DFT results

LiVF3 (R3c)
functional: r2SCAN+U
incompressibility: 73 GPa

Mg3HgTe4 (P-43m)
functional: DFT-r2SCAN
incompressibility: 38 GPa

delta-strontium metasilicate
functional: DFT-r2SCAN
incompressibility: 74 GPa
lab value: SrSiO3 (Pm-3m): bulk modulus 211 GPa (diamond-anvil cell P-V data)

TaIr2Zn (I4/mmm)
functional: DFT-r2SCAN
incompressibility: 274 GPa

ordered In₀.₇₅Al₀.₂₅Sb (P-43m)
functional: r2SCAN+rVV10
incompressibility: 19 GPa

half-Heusler RhScTe
functional: DFT-r2SCAN
incompressibility: 121 GPa

cubic rubidium lead trichloride
functional: DFT-r2SCAN
incompressibility: 24 GPa

GaHg₂CuS₄ (I-42m)
functional: DFT-r2SCAN
incompressibility: 69 GPa

TiSc₂O₅ (Cmcm)
functional: DFT-r2SCAN
incompressibility: 176 GPa

Sn₂ZnY (P4/nmm)
functional: DFT-r2SCAN
incompressibility: 67 GPa

C₆H₈O₂N₃Cl (P2₁/c)
functional: r2SCAN+D4
incompressibility: 12 GPa

BeCd₃Te₄ (I-42m)
functional: r2SCAN+rVV10
incompressibility: 47 GPa